Task: estimate the r2SCAN meta-GGA result for Co6Ga (R-3, rhombohedral).
Answer: mean atomic volume 11 Å^3/atom

Task: estimate the r2SCAN meta-GGA result for the (101) surface of K8Pb2O7(O2) (P1).
Answer: surface formation energy 0.3 J m-2

Q: What does r2SCAN meta-GGA give for YCu3As2 (P4/nmm, tetragonal) (treated as non-magnetic)?
A: The formation energy is -0.5 eV/atom.

Q: What does r2SCAN+rVV10 give for NiZrSe5 (I4/mmm, tetragonal)?
A: The formation energy is -0.6 eV/atom.

Q: What does r2SCAN meta-GGA give for Sc2HfSi (C2/m, monoclinic) (remark: the magnetic order is undecided)?
A: The largest local moment is 0.25 μ_B, the magnetization is 0.00 T, the absolute spin polarisation at the Fermi level is 0.00 % and the magnetic energy difference ΔE = E_other − E_FM (lowest-energy other order) is -3 meV per magnetic atom.

Q: What does r2SCAN+rVV10 give for Y2Mn2Te5 (P-4m2, tetragonal)?
A: The calculated bandgap energy is 0.8 eV.

Q: What does r2SCAN meta-GGA give for Ti8MnCu7 (P4mm, tetragonal)?
A: The calculated bandgap energy is 0.0 eV.

Task: estimate the r2SCAN meta-GGA result for TlCuFe2Se2S2 (I-4m2, tetragonal).
Answer: magnetization M 0.0 μB/atom

Task: estimate the r2SCAN meta-GGA result for Co2Pd7Te6 (C2, monoclinic).
Answer: Young modulus 80 GPa

Q: What does PBEsol+DMFT at 600 K with a fixed double counting give for Ti4MoGe3 (I4/mcm, tetragonal)?
A: The share of the density of states projected onto magnetic ions at the poorer gap edge in dynamical mean-field theory (0 if there is no gap or a wide band sets it) is 0.00 %.

Task: estimate the r2SCAN meta-GGA result for HfFeCo2 (P4/mmm, tetragonal).
Answer: mean atomic volume 14 Å^3/atom

Q: What does r2SCAN meta-GGA give for TiCo3 (I4/mmm, tetragonal)?
A: The mean atomic volume is 12 Å^3/atom.
Experimentally, TiCo3 (Pm-3m) has a volume of 11.38 Å³/atom (diffraction).